First-principles data

Crystal & Symmetry & System & Theory & Remark & Result & expt. \\
\hline
random bcc Mo0.917Ti0.083 alloy & - & - & DFT (r2SCAN) & - & lattice parameter a 3.150 Å; Mo-Mo bond length (average) 2.725 Å; average molybdenum-titanium bond length 2.741 Å; Ti-Ti bond length (average) 2.784 Å & - \\
CoSi$_2$ & Fm-3m & fluorite-type structure, under a constant hydrostatic pressure of 4 GPa & DFT (PBEsol) & - & lattice parameter a 5.280 Å & CoSi2 (CaF2 type (C1), Fm-3m) at ambient pressure: a = 5.367 Å (X-ray diffraction) \\
Sn-doped, O-deficient polar orthorhombic Pca2_1 Hf$_{0.5}$Zr$_{0.5}$O$_2$ with Sn on 6.25% of cation sites and uncompensated vacancies on 3.12% of O sites & - & stress-free, one quasi-random Hf15Zr15Sn2O62 cell & DFT (PBEsol) & not checked against measurements & lattice parameter a 5.263 Å; b-axis lattice parameter 5.020 Å; unit-cell edge c 5.076 Å & - \\
zinc blende Al0.75Sc0.25N with Mg on 2.08% of the cation sites and O on 2.08% of the anion sites & - & stress-free, one quasi-random Al35Sc12MgN47O cell & DFT (r2SCAN) & not checked against measurements & lattice parameter a 4.500 Å & - \\
Heusler ScPd$_2$Sn & - & - & DFT (r2SCAN) & - & lattice parameter a 6.540 Å & a = 6.502 Å (polycrystal, powder X-ray diffraction) \\
BN & F-43m & - & DFT (PBEsol) & - & lattice parameter a 3.606 Å & a = 3.62 Å (cubic) \\
polar o-ZrO$_2$ with 12.5% of the cations replaced by Ce & - & (111) film at -2% biaxial strain, one quasi-random Zr28Ce4O64 cell & DFT-LDA & not checked against measurements & lattice parameter a 5.190 Å; b-axis lattice parameter 5.041 Å; unit-cell edge c 5.078 Å & - \\
wurtzite Al$_{0.67}$Sc$_{0.33}$N co-doped with Ca (2.08% of cation sites) and Ti (2.08% of cation sites) & - & stress-free, one quasi-random Al30Sc16TiCaN48 cell & hybrid DFT (HSE06) & not checked against measurements & lattice parameter a 3.284 Å; unit-cell edge c 4.994 Å & - \\
polar o-phase HfO$_2$ with Zr replacing 50% of the cations plane by plane, in adjacent cation planes normal to its a axis & - & stress-free, Hf16Zr16O64 cell & hybrid DFT (HSE06) & - & lattice parameter a 5.256 Å; b-axis lattice parameter 5.045 Å; unit-cell edge c 5.072 Å & - \\
polar o-ZrO$_2$ with 6.25% of the cations replaced by Si & - & stress-free, one quasi-random Zr30Si2O64 cell & hybrid DFT (HSE06) & not checked against measurements; the polar phase is strongly distorted & lattice parameter a 5.318 Å; b-axis lattice parameter 5.044 Å; unit-cell edge c 5.061 Å & - \\
substoichiometric polar Pca2_1 HfO$_2$ with uncompensated oxygen vacancies occupying 1.56% of the O sublattice & - & (001) film at -2% biaxial strain, Hf32O63 cell & DFT (PBEsol) & not checked against measurements & lattice parameter a 5.122 Å; b-axis lattice parameter 4.916 Å; unit-cell edge c 5.103 Å & - \\
wurtzite GaN with Li on 4.17% of the cation sites and P on 4.17% of the cation sites & - & stress-free, one quasi-random Ga44Li2P2N48 cell & DFT (PBEsol) & not checked against measurements & lattice parameter a 3.171 Å; unit-cell edge c 5.169 Å & - \\
L1₁-ordered PtCu & - & - & DFT (PBEsol) & - & a-axis length of the hexagonal cell 2.700 Å; cell dimension c referred to hexagonal axes 12.736 Å & - \\
layered hexagonal AlN alloyed with Ca and Ti (12.5% and 12.5% of the cation sublattice, respectively), flat layers imposed & - & stress-free, one quasi-random Al36Ca6Ti6N48 cell & DFT (r2SCAN) & not checked against measurements & lattice parameter a 3.399 Å; unit-cell edge c 4.283 Å & - \\
Al-doped rutile TiO$_2$ with 2 Al replacing Ti and 1 O vacancy per 16 formula units & - & lowest arrangement found, (110) film strained 50% of the way to the lattice of MoO2, space group Cm, the ideal rutile cell's axes a ≤ b & r²SCAN+rVV10 & not checked against measurements; the rutile cell can't hold a distortion that may lower it; for one orientation of the dopants & lattice parameter a 4.658 Å; unit cell parameter b 4.658 Å; cell parameter along the c axis 2.861 Å; V/f.u. 31.04 Å³; maximum deviation of the cell angles from 90° 0.1 degrees & - \\
ZnO constrained to the flat-layered hexagonal structure with Mg (25% of total cations) segregated to every second cation layer along [0001] & - & stress-free, Zn36Mg12O48 cell & DFT (PBEsol) & not checked against measurements & lattice parameter a 3.442 Å; unit-cell edge c 4.374 Å & - \\